Simulation summary

Compound	Symmetry	Case	Theory	Remark	Result	measured
LiV3Te4	No. 194	(11-20) surface plane	r2SCAN+rVV10	-	E_vac − EF 4.63 eV	-
CuMgMnPtSe4	No. 2	-	r2SCAN+rVV10	-	heat of formation -0.59 eV per atom	-
TaRu3B	No. 221	(221) surface plane	r2SCAN	-	surface formation energy 2.96 J m⁻²	-
LaYTe4	No. 99	no spin	r2SCAN+rVV10	-	mass density 6.72 g/cc; cohesive energy 4.59 eV per atom; density of states at the Fermi level 0.167 per eV per atom	-
InGaSnGe2Te	No. 51	(010) surface plane	r2SCAN+rVV10	-	E_vac − EF 4.40 eV	-
YMo3N6	No. 193	-	r2SCAN	-	calculated band gap 0.00 eV	-
D022 TaPt3	No. 139	-	r2SCAN	-	mass density 20.41 g/cc; energy above the convex hull of competing phases 12 meV per atom; cohesive energy 7.01 eV per atom; density of states at the Fermi level 0.35 per eV per atom	-
TiTc3O12	No. 160	-	r2SCAN	-	magnetic moment per atom 0.00 μB/atom	-
B6P	No. 64	-	HSE06	-	calculated band gap 3.62 eV	B6P (R-3m): band gap 3.3 eV (300 K, indirect)
Fe9S8	Fm-3m	-	r2SCAN	-	V/N 16.9 A^3/atom	-
MgCo2Be8Si	No. 115	-	r2SCAN	-	mass density 3.82 g/cc; energy above the convex hull of competing phases 40 meV per atom; cohesive energy 4.03 eV per atom; density of states at the Fermi level 0.03 per eV per atom	-
W3SiN6	No. 189	-	r2SCAN	-	mass density 10.02 g/cc; energy above the convex hull of competing phases 77 meV per atom; cohesive energy 6.39 eV per atom; density of states at the Fermi level 0.09 per eV per atom	-
perovskite ErScO3	-	-	HSE06	-	V/N 12.0 A^3/atom	-
K8SrCaW4ReO20(AsO4)	P1	start: r²SCAN	G₀W₀@r2SCAN	-	minimum direct G0W0 band gap (r2SCAN starting point) 6.13 eV; minimum direct gap minus fundamental gap from G0W0 on top of r2SCAN 0.00 eV	-
AgBr	No. 194	-	r2SCAN+rVV10	-	rigidity modulus 7 GPa; tensile modulus 21 GPa	AgBr (Fm-3m): shear modulus 8.8 GPa, Young's modulus 24.7 GPa
Ga3ZrO6	No. 58	-	r2SCAN	-	V/N 12.1 A^3/atom	-
CaTaWC	No. 186	-	r2SCAN	-	mass density 10.13 g/cc; energy above the convex hull of competing phases 554 meV per atom; cohesive energy 6.20 eV per atom; density of states at the Fermi level 0.46 per eV per atom	-
Cs10Sn4Te3	No. 121	-	r2SCAN+rVV10	-	bulk elastic modulus 11 GPa	-
ZrWO4	No. 31	-	r2SCAN	-	heat of formation -2.82 eV per atom	-
LiCu2BP2O8(OH)2	C2/c	-	r2SCAN	-	bulk elastic modulus 67 GPa	-
Nd4Cu5O11	No. 12	-	r2SCAN+U	4f moments left out	maximum local magnetic moment 0.61 μ_B; μ0M 0.00 T; energy gain of the FM state over the most stable alternative spin configuration -34 meV per magnetic atom	-
Li3B4O6N	No. 146	-	r2SCAN	-	magnetic moment per atom 0.00 μB/atom	-
Al3TiO6	No. 13	-	r2SCAN	-	V/N 9.0 A^3/atom	-
Mn2O3	No. 60	-	r2SCAN+U	-	maximum local magnetic moment 3.30 μ_B; μ0M 0.00 T; energy gain of the FM state over the most stable alternative spin configuration -11 meV per magnetic atom	Mn2O3 (Pbca): ordered moment 3.1 μB (for Mn, 2 K, neutron powder diffraction)